DFT results

Within r2SCAN+rVV10, Al5Mn6Si6 (I4/mmm, No. 139) is found to have a volume of 12 Å^3/atom.

Ga2Cd3As2Se2S (Cm, No. 8) was studied in r2SCAN, where its formation energy from the elements equals -0.6 eV/atom.

Within r2SCAN, chromium borate (CrBO3) (R-3c, No. 167) (temperature: 300, grain: 20) (remark: without scattering by spins) is found to have a max. principal κ_L (300 K, BTE, r2SCAN) of 50.76 W/(m K), an average LTC at 300 K excluding isotope scattering, from r2SCAN Boltzmann transport calculations of 50.12 W/(m K), a r2SCAN-BTE κ_l ∥ a at 300 K of 50.76 W/(m K), a b-axis lattice thermal conductivity at 300 K from the Boltzmann transport equation with r2SCAN of 50.76 W/(m K) and a lattice contribution to the c-axis thermal conductivity at 300 K from Boltzmann transport theory at the r2SCAN level of 45.52 W/(m K).

Within r2SCAN, SnMg3N (Pm-3m, No. 221) is found to have a modulus of rigidity of 34 GPa and a tensile modulus of 89 GPa.

Within Boltzmann equation in PET-OMat, on a structure that the potential relaxed and DFT didn't, knorringite (Cr2Mg3Si3O12) (temperature: 600) is found to have a MLIP-predicted mean relative line width of the phonon modes at 600 K from the Peierls-Boltzmann equation of 12.13 %.

In the lab, VO2 (P21/c) shows a thermal conductivity of 3.5 W/(m K) (polycrystal, 99% dense, 295 K, laser flash). paramontroseite vanadium dioxide (Pnma, No. 62) (temperature: 300) was studied in Boltzmann equation in r2SCAN+U (remark: without scattering by spins), where its directionally averaged κ_L at 300 K (BTE, r2SCAN+U) equals 12.14 W/(m K), its r2SCAN+U phonon thermal conductivity at 300 K in the direction of poorest heat conduction equals 7.86 W/(m K) and its r2SCAN+U anisotropy ratio (max/min) of the lattice thermal conductivity at 300 K equals 2.2.

Within r2SCAN, Ir2NbB2 (Cc, No. 9) is found to have a volume of 12 Å^3/atom.

Within Boltzmann equation in the hybrid HSE06, Sn2FeSbO8 (Cmmm, No. 65) (temperature: 300) (remark: without scattering by spins) is found to have a κ_l,avg (HSE06, T = 300 K) of 27.3 W/(m K), a smallest principal value of the HSE06 BTE lattice thermal conductivity tensor at 300 K of 25.24 W/(m K) and an anisotropy factor κ_lat(max)/κ_lat(min) at T = 300 K from the BTE with the HSE06 hybrid functional of 1.21.

Within Boltzmann equation in r2SCAN, Cs4CdGa12Sb6P4 (R-3) is found to have a relative coherence contribution to the lattice thermal conductivity at 300 K (BTE, r2SCAN) of 11.39 %, a ratio of largest to smallest principal lattice thermal conductivity at 300 K from the phonon Boltzmann equation at the r²SCAN level of 1.00, a worst-direction phonon thermal conductivity k_ph at 300 K (Boltzmann transport, r2SCAN) of 1.45 W/(m K), a r2SCAN BTE mode-averaged phonon linewidth normalized by frequency at 300 K of 1.06 % and a directionally averaged lattice thermal conductivity κ_L at 300 K from the r2SCAN phonon BTE of 1.45 W/(m K).

MgLa2O4 (Cmce, No. 64) was studied in PBE0, of the electrons alone, at long wavelengths, where its index of refraction (n) equals 2.038 and its birefringence equals 0.103.

ZnAl3SiN5 (P2221) was studied in HISS, where its band gap calculated with HISS equals 4.86 eV and its calculated excess of the smallest direct bandgap over the fundamental bandgap at the HISS level equals 0.22 eV.

Within r2SCAN, the (116) surface of GaInAgAsS2 (Imm2, No. 44) is found to have a γ_surf of 0.4 J/m².

LiPtTe2 (P-3m1) was studied in r2SCAN+rVV10, from the optical spectrum, where its intraband plasma energy ħω_p equals 4.75 eV.

The (110) surface of SnPd2Mg (Fm-3m, No. 225) was studied in r2SCAN, where its workfunction equals 4.3 eV.

Within r2SCAN, MnLa2BaN5 (I4/mcm, No. 140) is found to have a compression modulus of 119 GPa.

Within Meep, on r2SCAN with the gap of HSE06, In2BeTe4 (I-4, No. 82) is found to have an ER of the wire-grid polarizer (WGP) at 248 nm of 42.5 dB and a wire-grid polarizer transmittance at 248 nm of 41 %.

ordered Ga0.25Al0.75Sb (P-43m, No. 215) (temperature: 300) was studied in r2SCAN+rVV10, where its max. principal κ_L (300 K, BTE, r2SCAN) equals 41.28 W/(m K), its average LTC at 300 K excluding isotope scattering, from r2SCAN Boltzmann transport calculations equals 42.19 W/(m K), its four-phonon (4ph) share of scattering among the phonons responsible for heat transport at 300 K from the Peierls–Boltzmann equation in r2SCAN equals 16.7 %, its Λ_50 at 300 K (phonon BTE, r2SCAN) equals 746.5 nm, its r2SCAN-BTE κ_l ∥ a at 300 K equals 41.28 W/(m K) and its b-axis lattice thermal conductivity at 300 K from the Boltzmann transport equation with r2SCAN equals 41.28 W/(m K).

Ba12CoHf10TaO36 (R3m) was studied in r2SCAN+rVV10, where its volume equals 14 Å^3/atom.

Within r2SCAN+rVV10, without spin-orbit coupling, averaged at 300 K, over all directions, Sb2SeS2 (Pnma, No. 62) is found to have an average hole effective mass of 0.91 mₑ.

Within r2SCAN, Mg5Ca2Li5C6P6 (P3m1, No. 156) is found to have a volume of 17 Å^3/atom.

silicon telluride (Si2Te3) (P1, No. 1) (temperature: 600, bands: hse06, carriers: electrons, doping: 19) was studied in AMSET without the carriers' screening of phonons (r2SCAN's bands fitted to HSE06's, with spin-orbit coupling), where its AMSET electron drift mobility at T = 600 K equals 4 cm² V⁻¹ s⁻¹, its AMSET-calculated n-type mobility at 600 K along the axis with the second-highest mobility equals 4 cm² V⁻¹ s⁻¹, its relative contribution of polar optical phonons to electron scattering in the pure crystal at 600 K equals 86 %, its polar optical phonon scattering rate of electrons in the pure crystal at 600 K equals 116.8 per ps, its AMSET carrier mobility at an n-type doping level of 10¹⁹ cm⁻³ and T = 600 K equals 3 cm² V⁻¹ s⁻¹ and its n-type electrical conductivity from AMSET at a carrier density of 10¹⁹ cm⁻³ and T = 600 K equals 5 S/cm.

In experiments on CrN (Fm-3m), the formation enthalpy is -121 kJ/mol (298 K). Within r2SCAN, CrN (P63/mmc) is found to have a formation energy from the elements of -0.8 eV/atom.

The (010) surface of wurtzite-stannite MgCu2SiSe4 was studied in r2SCAN, where its γ_surf equals 0.2 J/m².

TiCaGeO5 (C2/c, No. 15) was studied in HSE06+D3, where its volume equals 12 Å^3/atom.

The (010) surface of TaSe5 (Cmcm, No. 63) was studied in r2SCAN+rVV10, where its workfunction equals 4.4 eV.

Within r2SCAN+rVV10, In7Cu3TlTe12I (R3, No. 146) is found to have a modulus of rigidity of 11 GPa and a tensile modulus of 30 GPa.

Within r2SCAN+rVV10, the (113) surface of Ag2BaP4 (Fddd, No. 70) is found to have a γ_surf of 0.8 J/m².

Within r2SCAN with the coupling to phonons, LiScRhH6 (F-43m) (spin-orbit: if heavy) is found to have a Sommerfeld constant from r2SCAN with any spin-orbit coupling correction included of 5.58 mJ/(mol K²).

Within r2SCAN+D4, HfTe (P4/nmm, No. 129) is found to have a modulus of rigidity of 34 GPa and a tensile modulus of 82 GPa.

Within DD-RSH-CAM with spin-orbit coupling, ordered LiTa0.5Nb0.5O2 (Pmma, No. 51) is found to have an offset of the lowest direct gap above the band gap calculated with DD-RSH-CAM of 0.04 eV.

Nb2AlB6 (P6/mmm) was studied in r2SCAN, where its minimum over directions of the r2SCAN phonon-limited resistivity ρ at 300 K equals 15.23 μΩ·cm, its resistivity ratio of the least conductive to the most conductive direction at the r2SCAN level equals 1.49, its phonon-limited resistivity at 77 K from the Ziman formula (r2SCAN) equals 1.32 μΩ·cm, its phonon-limited (1/ρ)(dρ/dT) at T = 300 K from r2SCAN equals 0.455 % per K, its τ_Drude (300 K, r2SCAN) equals 8.8 fs and its r2SCAN plasma frequency equals 5.70 eV.

Within phonons alone in r2SCAN, at 300 K, Cu6AlSi (P-6m2) (spin-orbit: if heavy) is found to have a r2SCAN electron-phonon resistivity at 300 K, SOC-corrected where applicable of 6.30 μΩ·cm and a r2SCAN electron mean free path at 300 K, including any spin-orbit correction of 14.4 nm.